[LDA] Ruddlesden-Popper Sr₂TiO₄ (remark: without LO-TO splitting): highest phonon wavenumber at q = 0 (without LO–TO splitting) = 575 cm-1; vs observed: highest zone-centre phonon 578 cm⁻¹ (powder, Raman)
[AM05] zinc-blende HgTe (remark: without LO-TO splitting): highest phonon wavenumber at q = 0 (without LO–TO splitting) = 104 cm-1; vs observed: HgTe (zinc blende, F-43m): highest zone-centre phonon 116 cm⁻¹ (film, 1.5 K, resonant Raman scattering)